Within GGA-PBE, titanium orthosilicate (TiSiO4) (Pmn2_1) is found to have a calculated bandgap energy of 1.68 eV. Within GGA-PBEsol, a (11-20)-oriented film of C1 Nb1 Ta1 (about 9 Å thick, with vanadium in place of the outermost tantalum) is found to have a calculated bandgap energy of 0.00 eV. In experiments on ZnO (P63mc), the band gap is 3.2 eV (wurtzite). wurtzite zinc oxide (P6_3mc) was studied in mBJ, where its calculated bandgap energy equals 2.58 eV. S4 Sn1 Zr1 (P2/m) was studied in PBE+D3(BJ), where its calculated bandgap energy equals 0.00 eV. Cs1 O3 Sb1 (Pm-3m) was studied in r²SCAN, where its calculated bandgap energy equals 0.00 eV. Within GGA-PBE, an ordered CaZnS1.5Se0.5(11-20) slab (P3m1) (thickness t = 8.3 Å) is found to have a calculated bandgap energy of 2.37 eV. When bulk Ni (Fm-3m) is measured, the band gap is 0 eV (a metal, no gap). Within WC, a fcc nickel(111) slab (thickness t = 16.3 Å) is found to have a calculated bandgap energy of 0.00 eV. Within RPBE, the (0001) surface of LiAg2 (P-3m1) (13.7 Å film) is found to have a calculated bandgap energy of 0.00 eV. As measured, ZnRh2O4 (Fd-3m) has a band gap of 2.1 eV (normal spinel, approximate value, ligand-field gap). zinc rhodium oxide (ZnRh2O4) (Fd-3m) was studied in GGA-PBE, where its calculated bandgap energy equals 0.86 eV. Within GGA-PBE, the (100) surface of Pd5Cu2 (C2/m) (5.5 Å film) is found to have a calculated bandgap energy of 0.00 eV. Na2AgSn (P63/mmc) was studied in GGA-PBE, where its calculated bandgap energy equals 0.00 eV. Within LAK, Al2 Nb1 Sb2 Sc1 (F222) is found to have a calculated bandgap energy of 0.00 eV. Within GW (G0W0@PBE), ordered LiTa0.5Nb0.5O3 (R3) is found to have a calculated bandgap energy of 5.97 eV. Cd1 Cu2 S4 Ti1 (I-42m) was studied in r²SCAN, where its calculated bandgap energy equals 0.89 eV. an Al1 B2 N3(100) slab (I-4m2) (thickness t = 6.8 Å) was studied in PW91, where its calculated bandgap energy equals 1.37 eV. In the lab, bulk ZnGeN2 (Pna21) shows a band gap of 3.2 eV. Within BLYP, the (11-20) surface of ZnGeN2 (R3m) (4.8 Å film) is found to have a calculated bandgap energy of 0.56 eV. Measurements on NbN (Fm-3m) find a band gap of 0 eV (a metal, no gap). Within LDA (VWN), WC-type niobium nitride is found to have a calculated bandgap energy of 0.00 eV. Within PBE+D3, the (10-10) surface of Ga3Al3As2PSb3 (P31m) (6.3 Å film) is found to have a calculated bandgap energy of 0.40 eV. Within GGA-PBE, the (100) surface of CoNiGeSi (P21) (9.0 Å film) is found to have a calculated bandgap energy of 0.00 eV. In the lab, Al0.2Ga0.8Sb (alloy, F-43m) shows a band gap of 0.94 eV (300 K, cast ingot, p-type 8.6e17 to 2.8e18 cm-3, optical). Ga4AlSb5 (R3m) was studied in PBE0, where its calculated bandgap energy equals 1.48 eV. Ge2 Ni3 Pd1 Pt2 Si1 (Pm) was studied in RPBE, where its calculated bandgap energy equals 0.00 eV. Within PBE+D3(BJ), a nanosheet of Bi1 Sb1 Te3 (P2_1/m) (2-layer slab) is found to have a calculated bandgap energy of 0.46 eV. Cd3Zn5S8 (Pm) was studied in HSE06@PBE, where its calculated bandgap energy equals 2.80 eV. Co2 Nb1 Ti1 (P4/mmm) was studied in GGA-PBEsol, where its calculated bandgap energy equals 0.00 eV. Measurements on Ta2B (I4/mcm) find a band gap of 0 eV (C16 (Al2Cu type), a metal, no gap). Within TPSS, ditantalum boride (Ta2B) (I4/mcm) is found to have a calculated bandgap energy of 0.00 eV. an Al2 Co1 Ni1(001) slab (P2_1) (thickness t = 13.7 Å) was studied in WC, where its calculated bandgap energy equals 0.00 eV. Measurements on GaTe0.5Se0.5 (alloy, monoclinic, C2/m) find a band gap of 1.8 eV (nanostructure, photoluminescence). Within HSE06@PBE, a nanosheet of ordered GaTe0.5Se0.5 (P6_3mc) (2-layer slab) is found to have a calculated bandgap energy of 1.66 eV. A sheet of Mo2S3Te (P21/m) (1 layer) was studied in HSE06, where its calculated bandgap energy equals 2.06 eV. Within HSE06, a sheet of In2TeS is found to have a calculated bandgap energy of 2.26 eV. In experiments on Zn0.40Cd0.60Te (alloy, F-43m), the band gap is 1.84 eV (film, 4.5 K, exciton photoluminescence plus binding energy). Cd3Zn2Te5 (Imm2) was studied in PW91, where its calculated bandgap energy equals 0.77 eV. Experimentally, Li3Sb (hexagonal, P63/mmc) has a band gap of 1.0 eV (n-type). Li3Sb (Immm) was studied in r²SCAN, where its calculated bandgap energy equals 1.09 eV. Measurements on LiF (Fm-3m) find a band gap of 13.6 eV (NaCl structure). Within PBE+D3(BJ), LiF (Fm-3m) is found to have a calculated bandgap energy of 9.23 eV.